DFT results

Compound & Space group & System & Functional & Remark & Result & observed \\
\hline
Mo1 Ni1 P2 & P6$_{3}$/mmc, hexagonal & ε = +2.4% along [0001], all other strain components zero & MACE-MPA-0 (machine-learned potential) & - & min. optical phonon freq. at Γ (imag. as negative) 83.31 cm-1 & - \\
Li5NbO5 & C2/m & - & r2SCAN meta-GGA & doubtful: it includes the strain energy of another functional's geometry & E$_{f}$ -2.52 eV atom⁻¹ & - \\
Al2 As1 P1 & P3m1, trigonal & +3% isotropic strain within the (10$\bar{1}$0) plane & PBE+D3 & - & min. optical phonon freq. at Γ (imag. as negative) 92.34 cm-1 & - \\
C2 Si1 Ta1 & P6$_{3}$mc, hexagonal & P = 5 GPa & PET-OMAD-S (machine-learned potential) & - & volume 11.9 Å3/atom & - \\
Ge1 Pb1 S1 Se1 & Pmc2$_{1}$, orthorhombic & - & DFT (PBEsol) & doubtful & electron effective mass m* 0.24 m_0 & - \\
Cd1 Mn3 O12 Ru4 & Im$\bar{3}$, cubic & - & r2SCAN meta-GGA & - & net spin moment 0.85 μB per atom & - \\
VPt3 & Pm-3m & - & DFT (PBE) & - & DOS within ~0.2 eV of E$_{F}$ 1.063 states/eV per atom; Fermi-surface average of v$_{F}$ 2.666 10⁵ m/s; degree of spin polarisation around E$_{F}$ 72.44 %; max. atomic spin moment m$_{s}$ 1.410 Bohr magnetons & VPt3 (phase not stated): ordered moment 1 μB (for V, 1.7 K, atomically ordered) \\
Cd2 S1 Se1 & P$\bar{6}$m2, hexagonal & -1.2% isotropic strain within the (0001) plane & r2SCAN meta-GGA & - & ε$_{⊥}$ (normal to the (0001) plane) 0.937 % & - \\
kesterite Cu$_{2}$ZnSnS$_{4}$ & - & - & r2SCAN meta-GGA & - & calculated direct band gap 0.506 eV & - \\
Al2 B4 N5 P1 & Cm, monoclinic & P = 1 GPa & rVV10 & - & volume 12.1 Å3/atom & - \\
MoSe2 & - & sheet, +1% biaxial strain in its plane & r2SCAN meta-GGA & - & calculated direct band gap 1.426 eV & - \\
rutile (TiO$_{2}$) & - & under uniaxial strain of +1% in the [100] direction & GFN1-xTB (tight binding) & - & volume 9.3 Å3/atom & unstrained TiO2 (P42/mnm): volume 10.39 Å³/atom (diffraction) \\
As1 In5 P4 & R3m, rhombohedral & - & GFN1-xTB (tight binding) & - & volume 26.9 Å3/atom & - \\
Al1 Co1 N2 Ti4 & P$\bar{6}$m2, hexagonal & under uniaxial strain of +1.5% in the [0001] direction & DFT (PBEsol) & - & DOS within ~0.2 eV of E$_{F}$ 0.742 states/eV per atom; ΔE vs. the undeformed cell 2.337 meV per atom; uniaxial stress (tension positive) 4.204 GPa & - \\
Fe2CoNi & Cm & at 10 GPa & SevenNet-0 (machine-learned potential) & - & volume 10.3 Å3/atom & - \\
Al1 In1 P2 & R3m, rhombohedral & - & DFT-LDA & - & volume 22.3 Å3/atom & - \\
Co1 Ge2 Ni3 Si2 & Pm, monoclinic & +1% isotropic strain within the (001) plane & DFT (PBEsol) & - & distance from germanium to the furthest atom in its first coordination sphere 2.778 Å; ε$_{⊥}$ (normal to the (001) plane) -0.972 % & - \\
Al1 Ga1 Mg3 O6 & R3m, rhombohedral & under uniaxial strain of +0.5% in the [0001] direction & DFT (PBE) & - & electron effective mass m* 0.33 m_0 & - \\
Cl1 I1 Li2 & R$\bar{3}$m, rhombohedral & - & DFT (PBEsol) & - & E$_{f}$ -1.60 eV atom⁻¹ & - \\
Ag1 Cr1 S2 & R3m, rhombohedral & - & DFT (PBE) & without LO-TO splitting & ω$_{max}$(Γ) 367 cm-1 & - \\
Ga3AlO6 & Cm & -2.25% biaxial strain in the (010) plane & HSE06@PBE & - & calculated direct band gap 4.817 eV & Al0.5Ga1.5O3 (alloy, monoclinic beta, C2/m): band gap 5.15 eV (film, XPS energy loss onset) \\
Cd1 O5 Sn2 & Cmcm, orthorhombic & -4.5% isotropic strain within the (001) plane & PBE0 & - & calculated bandgap 2.98 eV & - \\
C1 O2 & P6$_{3}$22, hexagonal & - & DFT (PBE) & - & volume 9.0 Å3/atom & C1 O2 (Pa-3): volume 14.82 Å³/atom (150 K, diffraction) \\
Cd1 Pb1 Se1 Te1 & R3m, rhombohedral & P = 4.5 GPa & DFT-LDA & - & volume 25.1 Å3/atom & - \\